First-principles data

Co5Ge2Si3 (space group C2/m), +0.75% biaxial strain in the (001) plane
functional: PBEsol
volume: 11.1 Å^3/atom

CsYCdSe₃ (space group Cmcm), -1% biaxial strain in the (010) plane
functional: PBE
volume: 32.4 Å^3/atom
expt.: unstrained CsYCdSe3 (Cmcm): volume 30.91 Å³/atom (153 K, diffraction)

Hf₂AuAl₃ (space group R3̄m), -1.2% biaxial strain in the (11-20) plane
functional: LDA
volume: 16.4 Å^3/atom

W₂MoS₉ (space group Cmmm)
functional: PBE
volume: 28.0 Å^3/atom

SnSe2O6 (space group P21/c)
functional: PET-OMat-S (machine-learned potential)
volume: 17.6 Å^3/atom

Ge2Bi4Se3Te5 (space group R3m)
functional: r²SCAN+rVV10
volume: 29.2 Å^3/atom

YGa₂ (space group P6/mmm)
functional: r2SCAN
volume: 20.9 Å^3/atom
expt.: volume 21.05 Å³/atom (diffraction)

GeBi₂SeTe₃ (space group Imm2)
functional: PBEsol
volume: 31.7 Å^3/atom

CdTe (cadmium(II) telluride), at 2 GPa
functional: Stillinger-Weber (force field)
volume: 32.3 Å^3/atom
expt.: CdTe (F-43m) at ambient pressure: volume 34.01 Å³/atom (diffraction)

PbFeCO₂ (space group P4/mmm)
functional: rev-vdW-DF2
volume: 11.7 Å^3/atom

MoTi₃Ge₄ (space group R3)
functional: PBEsol
volume: 15.6 Å^3/atom

InP (indium monophosphide)
functional: GFN1-xTB (tight binding)
volume: 26.7 Å^3/atom
expt.: volume 25.03 Å³/atom (diffraction)

Ru₂PtNi (space group P4mm), -2.4% biaxial strain in the (001) plane
functional: PBE
volume: 13.2 Å^3/atom

BiNbO₄ (bismuth orthoniobate) (space group Cmmm)
functional: MACE-MPA-0+D3(BJ) (machine-learned potential)
volume: 14.5 Å^3/atom
expt.: BiNbO4 (P-1): volume 13.55 Å³/atom (diffraction)

In2AlAs2Sb (space group Imm2), -2.4% biaxial strain in the (010) plane
functional: PET-OMat-S (machine-learned potential)
volume: 28.8 Å^3/atom

MnCoSn₂ (space group Fm3̄m)
functional: PET-OMat-S (machine-learned potential)
remark: not the ground state
volume: 15.5 Å^3/atom